Simulation summary

1. In2 S1 Se2 in No. 12, two-dimensional crystal, N = 2 layers: r²SCAN+rVV10 calculated bandgap 1.8 eV
2. S3 Sc2(001) slab in No. 70, 16.4 Å slab: HSE06 calculated bandgap 2.2 eV; vs observed: bulk S3 Sc2 (Fddd): band gap 2.53 eV (powder, diffuse reflection spectroscopy)